Calculated properties

TeBr2Cl2 (C2/c) by HSE → theoretical least direct gap 3.45 eV
ScAlCO (P63mc) by PBE0 → theoretical least direct gap 4.19 eV, density 3.60 g/cm³
LiTh$_3$AsO$_5$ (R$\bar{3}$m) by HSE → theoretical least direct gap 2.25 eV
KSn$_4$(PO$_4$)$_3$ (F$\bar{4}$3c) by HSE → theoretical least direct gap 4.83 eV
ordered Hg$_{0.5}$Cd$_{0.5}$I$_2$ (C2/m) by HSE06+D3 → theoretical least direct gap 2.04 eV, theoretical band gap with spin-orbit coupling 1.64 eV, density 6.59 g/cm³, energy above competing phases 27 meV/atom
ThNCl (P4/nmm) by r²SCAN → theoretical least direct gap 3.16 eV
Pb$_2$SnF$_6$ (Pnma) by HSE → theoretical least direct gap 4.63 eV, theoretical band gap with spin-orbit coupling 4.23 eV
K$_3$Ag$_3$As$_2$ (R$\bar{3}$m) by HSE → theoretical least direct gap 1.82 eV, density 4.30 g/cm³, energy above competing phases -62 meV/atom
LiInSiTe4 (I-4) by HSE → theoretical least direct gap 2.21 eV
LiAsTe2 (C2/c) by HSE → theoretical least direct gap 0.70 eV
BaSr$_4$Au$_2$O$_8$ (I4/mmm) by HSE → theoretical least direct gap 3.02 eV
ordered Cd$_{0.75}$Zn$_{0.25}$Se (P$\bar{4}$3m) by HSE → theoretical least direct gap 1.70 eV
CsInTeCl$_6$ (F$\bar{4}$3m) by HSE → theoretical least direct gap 3.40 eV
AgHg$_2$AsO$_4$ (Pbam) by HSE → theoretical least direct gap 1.86 eV
Li$_3$BiSeBr$_4$ (R3m) by HSE → theoretical least direct gap 1.92 eV
Li$_2$O (Fm$\bar{3}$m) by PBE0 → theoretical least direct gap 7.92 eV, density 2.08 g/cm³; vs expt.: density = 2.02 g/cm³
NaCuTe (P6$_3$/mmc) by HSE → theoretical least direct gap 1.69 eV
CsLi$_2$TlCl$_4$ (P$\bar{4}$m2) by HSE → theoretical least direct gap 5.02 eV
C2ON2 (Cmc21) by HSE → theoretical least direct gap 4.24 eV
Cs4BaAs2 (P42/mcm) by r²SCAN+rVV10 → theoretical least direct gap 0.87 eV
Li$_4$CuCl$_5$ (C2/c) by HSE → theoretical least direct gap 3.53 eV
monoclinic PbCdI4 (No. 10) by HSE → theoretical least direct gap 3.32 eV, theoretical band gap with spin-orbit coupling 2.62 eV
TbScO$_3$ (Pnma) by r²SCAN (remark: 4f levels left out) → theoretical least direct gap 5.07 eV; vs expt.: TbScO3 (Pnma): band gap = 5.61 eV (film, ellipsometry)
KBS3 (Cc) by HSE → theoretical least direct gap 3.44 eV
NaCaP (F-43m) by HSE → theoretical least direct gap 2.76 eV
Cs2CF6 (Fm-3m) by HSE → theoretical least direct gap 7.91 eV, density 3.80 g/cm³, energy above competing phases 427 meV/atom
PbO (P4/nmm) by HSE → theoretical least direct gap 2.82 eV, theoretical band gap with spin-orbit coupling 2.54 eV, density 8.32 g/cm³, energy above competing phases -172 meV/atom; vs expt.: smallest direct gap = 2.84 eV (300 K, optical absorption), band gap = 1.96 eV (α, direct), density = 9.14 g/cm³ (litharge, tetragonal, specific gravity)
ZnAu$_2$O$_4$ (C2/c) by HSE → theoretical least direct gap 2.84 eV
Tl$_2$Ga$_2$Sb$_2$O$_7$ (P$\bar{3}$m1) by HSE → theoretical least direct gap 3.99 eV
(HF)$_3$(NF$_3$) (P1) by r²SCAN+rVV10 → theoretical least direct gap 7.59 eV
trigonal Cs2AgGaF6 (No. 164) by HSE → theoretical least direct gap 4.92 eV
BiIBr$_2$ (Pnma) by r²SCAN+D3 → theoretical least direct gap 2.72 eV